1. eta-AuSn₄ [Ccce]: PBEsol average volume per atom 24.8 Å³/atom; vs experiment: AuSn4 (Aea2): volume = 24.84 Å³/atom (diffraction)
2. trigonal Ge₃Si₂C₃ [P3m1]: LDA average volume per atom 13.6 Å³/atom
3. erniggliite (Tl₂As₂SnS₆), +1.2% biaxial strain in the (0001) plane: PET-OMAD-S (machine-learned potential) average volume per atom 25.3 Å³/atom; vs experiment: unstrained Tl2As2SnS6 (P-3): volume = 25.17 Å³/atom (diffraction)
4. Mo3IrO8 [R-3], -1.6% biaxial strain in the (0001) plane: PET-OMat-S (machine-learned potential) average volume per atom 10.5 Å³/atom
5. Ca3ZnO4 [P4/mmm]: PBEsol average volume per atom 12.6 Å³/atom
6. L11 CoPt [R3̄m], spins alternating (10-11) planes: PBE average volume per atom 13.6 Å³/atom; vs experiment: CoPt (P4/mmm): volume = 13.34 Å³/atom (diffraction)
7. orthorhombic PbTiO₃ [Amm2]: MACE-MPA-0 (machine-learned potential) average volume per atom 13.1 Å³/atom; vs experiment: PbTiO3 (P4mm): volume = 12.68 Å³/atom (298 K, diffraction)
8. perovskite KTaO₃, started as P4/mbm: LDA average volume per atom 12.3 Å³/atom; vs experiment: volume = 12.69 Å³/atom (298 K, diffraction)
9. Sn3GeO8 [Cmmm]: PBEsol average volume per atom 11.5 Å³/atom
10. monoclinic Na₂TaNbO₆ [Pm]: MACE-MPA-0 (machine-learned potential) average volume per atom 12.9 Å³/atom
11. rhombohedral BiSbTe₃ [R3̄m], -1.5% uniaxial strain along [1-100]: PET-OMAD-S+D3(BJ) (machine-learned potential) average volume per atom 30.4 Å³/atom
12. orthorhombic PbGe₇ [Pmm2]: PBE average volume per atom 26.3 Å³/atom
13. rhombohedral ordered Zr₀.₅Hf₀.₅O₂ [R3̄m]: PBEsol average volume per atom 10.7 Å³/atom
14. cubic Sr₂TiMnO₆ [Fm3̄m], +1.2% biaxial strain in the (001) plane: MACE-MPA-0 (machine-learned potential) average volume per atom 12.0 Å³/atom
15. YGe3 [Cmcm], -1% biaxial strain in the (001) plane: r2SCAN average volume per atom 20.4 Å³/atom
16. hexagonal Ti₃C₂Cr [P6₃/mmc]: PET-OMat-S (machine-learned potential) average volume per atom 12.1 Å³/atom
17. HfSnS4 [P2/m], -1.5% biaxial strain in the (100) plane: PBE+D3(BJ) average volume per atom 21.8 Å³/atom
18. CdHgZn2S4 [P3m1], +2.4% biaxial strain in the (0001) plane: SevenNet-0 (machine-learned potential) average volume per atom 24.0 Å³/atom
19. rhombohedral AlInC₃N₆ [R3c]: PBEsol average volume per atom 12.3 Å³/atom
20. rhombohedral SnC [R3̄m]: PBE average volume per atom 17.4 Å³/atom
21. 2H-WSe₂, +3% biaxial strain in the (0001) plane: PET-OMAD-S+D3(BJ) (machine-learned potential) average volume per atom 19.7 Å³/atom; vs experiment: unstrained WSe2 (P63/mmc): volume = 20.26 Å³/atom (diffraction)
22. trigonal InBP₂ [P3m1]: PET-MAD-S 1.6 (machine-learned potential) average volume per atom 18.1 Å³/atom
23. hexagonal TaCu [P6̄m2]: EAM (force field) average volume per atom 14.3 Å³/atom
24. wurtzite ZnO [P6₃mc], +1% uniaxial strain along [1-100]: SevenNet-l3i5 (machine-learned potential) average volume per atom 12.4 Å³/atom; vs experiment: unstrained ZnO (P63mc): volume = 11.80 Å³/atom (diffraction)
25. trigonal Hg₃Zn₃SeTe₅ [P3m1], +1% biaxial strain in the (0001) plane: r2SCAN average volume per atom 31.4 Å³/atom
26. NiW [R-3m]: PET-OMat-S (machine-learned potential) average volume per atom 13.8 Å³/atom
27. cubic ordered Ga₀.₇₅In₀.₂₅N [P4̄3m]: PET-MAD-S 1.6 (machine-learned potential) average volume per atom 12.4 Å³/atom
28. rhombohedral GaSnAs₂ [R3̄m], at 7.5 GPa: r2SCAN+D3(BJ)-ATM average volume per atom 19.3 Å³/atom
29. monoclinic Hf₂ZrWC₄ [C2/m], -1.5% biaxial strain in the (100) plane: PBEsol average volume per atom 11.5 Å³/atom
30. CsCl-type AuLi [Pm3̄m]: r2SCAN average volume per atom 14.9 Å³/atom
31. CuInO2 [P4mm], at 12 GPa: SevenNet-l3i5 (machine-learned potential) average volume per atom 11.2 Å³/atom; vs experiment: CuInO2 (R-3m) at ambient pressure: volume = 13.60 Å³/atom (diffraction)
32. orthorhombic CdGeO₂I₂ [Pmm2]: PBE+D3(BJ) average volume per atom 22.0 Å³/atom